Computed values

## CsCl-type MgRh [Pm-3m]
DFT (PBE) results
cell volume per atom: 15.2 Å3/atom
expt.: volume = 14.88 Å³/atom (diffraction)

## NaMnVF6 [P42nm]
DFT (PBEsol) results
cell volume per atom: 12.8 Å3/atom

## HAuO2 [Pmn21], at 10 GPa
DFT (PBE) results
cell volume per atom: 9.6 Å3/atom

## RuIrSi2 [P21]
MACE-MPA-0 (machine-learned potential) results
cell volume per atom: 13.1 Å3/atom

## AgTl2CrF6 [Fm-3m]
PBE+U results
cell volume per atom: 17.0 Å3/atom

## ZB InAs, -1% biaxial strain in the (001) plane
PBE+D3 results
cell volume per atom: 28.9 Å3/atom
expt.: unstrained InAs (F-43m): volume = 27.79 Å³/atom (diffraction)

## CeNi4Si [Cmmm], -1.5% biaxial strain in the (001) plane
SevenNet-l3i5 (machine-learned potential) results
cell volume per atom: 13.6 Å3/atom

## GeSiN2 [R3m], +1% biaxial strain in the (0001) plane
MACE-MPA-0+D3(BJ) (machine-learned potential) results
cell volume per atom: 13.2 Å3/atom

## TaVO5 [P21/m], at 4.5 GPa
DFT (PBEsol) results
cell volume per atom: 12.5 Å3/atom
expt.: TaVO5 (Pnma) at ambient pressure: volume = 16.19 Å³/atom (diffraction)

## SiGe [P3m1], -3% biaxial strain in the (11-20) plane
MACE-MPA-0 (machine-learned potential) results
cell volume per atom: 20.9 Å3/atom

## InBNP [P3m1]
revPBE+D3(BJ) results
cell volume per atom: 13.5 Å3/atom

## BaSrTi2O6 [Amm2]
DFT (PBEsol) results
cell volume per atom: 12.3 Å3/atom

## ZrS2 [P42/nmc]
DFT (PBE) results
cell volume per atom: 20.9 Å3/atom

## Bi3Te2Se [P3m1], -1% biaxial strain in the (0001) plane
DFT-LDA results
cell volume per atom: 31.1 Å3/atom

## baddeleyite-type TaNO
DFT (PBEsol) results
cell volume per atom: 10.5 Å3/atom
expt.: volume = 10.66 Å³/atom (diffraction)

## Ga3AlAs4 [Pmm2]
GFN1-xTB (tight binding) results
cell volume per atom: 23.4 Å3/atom